TeO₂ (tellurium dioxide) [Pnma, no. 62] | r²SCAN | volume: 14.9 Å³ per atom; vs measured: TeO2 (P41212): volume 14.66 Å³/atom (diffraction)
CdGeS [Imm2] | r²SCAN+rVV10 | magnetic moment: 0.00 μB per atom
In₂NaS₃ (110) [Immm, no. 71] | r²SCAN+rVV10 | surface energy: 0.39 J/m²
BiSnRb [I4̄2d, no. 122] | r²SCAN | lattice thermal conductivity in its best direction at 300 K by the Boltzmann equation in r2SCAN: 0.29 W/(m K)
MoNb₂Sb₂AsTe₄ [I4̄2m, no. 121] | r²SCAN+rVV10 | formation energy: -0.32 eV per atom
Zn4In2Te5 [I41/amd] | HSE06 | theoretical band gap: 0.00 eV
In3S2 [C2/m], temperature: 900, bands: hse06 | Boltzmann transport at a constant relaxation time (r²SCAN's bands fitted to HSE06's, with spin-orbit coupling) | Seebeck coefficient without doping at 900 K: -209 μV/K
Sc₄SiPS₂ [I4/mmm, no. 139] | r²SCAN | phonon-limited resistivity at 300 K: 18.9 μΩ cm
CuGd₃O₆ [P1̄, no. 2] | r²SCAN+U | volume: 13.4 Å³ per atom
MoBO₃ [R3̄c, no. 167] | r²SCANh | largest atomic moment: 1.77 μB | magnetisation: 0.00 T | lead of parallel spins over the best other order: -26 meV per magnetic atom
KTlSn2O6 [Fm-3m] | r²SCAN+rVV10 | volume: 13.2 Å³ per atom
SnZnBaAs [I4/mmm, no. 139], spin-orbit: if heavy | the bands' velocities (r²SCAN, with PBEsol's spin-orbit correction) | plasma energy in r2SCAN, with any correction for spin-orbit coupling: 4.45 eV
Al₄GeO₈ [P2₁, no. 4] | r²SCAN | bulk modulus: 168 GPa
CaO (calcium oxide) [P6₃/mmc, no. 194], temperature: 300, grain: 20, mass of: O, mass: 24.0 | Boltzmann equation in r²SCAN, with O's mass set to 24 | mean lattice thermal conductivity in grains of 20 nm at 300 K by the Boltzmann equation in r2SCAN, with one element's mass changed: 12.75 W/(m K)
Al₄W [Cm, no. 8] | r²SCAN | ratio of the second-greatest to the greatest of the three principal plasma energies: 0.69 | share of sunlight that a flat surface absorbs: 49 % | transmittance of daylight through a film 10 nm thick: 17 % | plasmonic quality −ε1/ε2 at 350 nm: 0.00 | reflectance at 350 nm: 54 % | contrast of the reflectance between polarisations at 350 nm: 1 points
TaMgBaN₃ [C2/c, no. 15] | r²SCAN | formation energy: -1.32 eV per atom
BiAsO3 [Pna21] | r²SCAN+D4 | density: 7.19 g/cm³
Mg₃Pb₂Ca₂Tl₂Ge₄Se₁₆ [I4̄2d, no. 122], temperature: 300 | Boltzmann equation in r²SCAN | mean lattice thermal conductivity at 300 K by the Boltzmann equation in r2SCAN: 0.32 W/(m K) | lattice thermal conductivity in its worst direction at 300 K by the Boltzmann equation in r2SCAN: 0.31 W/(m K) | ratio of the best direction's lattice thermal conductivity to the worst's at 300 K by the Boltzmann equation in r2SCAN: 1.05 | mean width of the phonons, as a share of their frequency, in r2SCAN at 300 K: 6.0 % | share of the lattice thermal conductivity that is tunnelling between modes in r2SCAN at 300 K: 67 %
NaY2SeS2 [P63/mmc] | r²SCAN | spin polarisation of the current, negative for the minority spin: 0.00 % | lowest plasma frequency of any direction: 1.00 eV | highest plasma frequency of any direction: 3.36 eV | resistivity times mean free path: 28.9 10⁻¹⁶ Ω m² | resistivity times mean free path, along the best axis: 20.2 10⁻¹⁶ Ω m² | resistivity times mean free path, along the worst axis: 205.9 10⁻¹⁶ Ω m²
SiC₄ [Pn3̄m, no. 224] | r²SCAN | magnetic moment: 0.00 μB per atom
PbIn₃Ni₄TiZr₃Li₃ [R3m, no. 160], temperature: 300, bands: hse06, carriers: electrons, doping: 19 | strained cells' stresses (r²SCAN) | longitudinal modulus, as AMSET was given it: 207 GPa
K₆XeO₈ [P1̄, no. 2] | r²SCAN with independent particles and G0W0's gap | Abbe number: 49.3 | electronic permittivity by independent particles: 2.50 | limiting solar efficiency of a film 500 nm thick: 0.0 % | absorption coefficient at 589 nm: 0.00 per μm
ScBe₃O₃F₃ [R3, no. 146] | r²SCAN | magnetic moment: 0.00 μB per atom
Hf₈AgYCa₂Ba₄O₂₄ [Pm, no. 6] | r²SCAN | volume: 13.7 Å³ per atom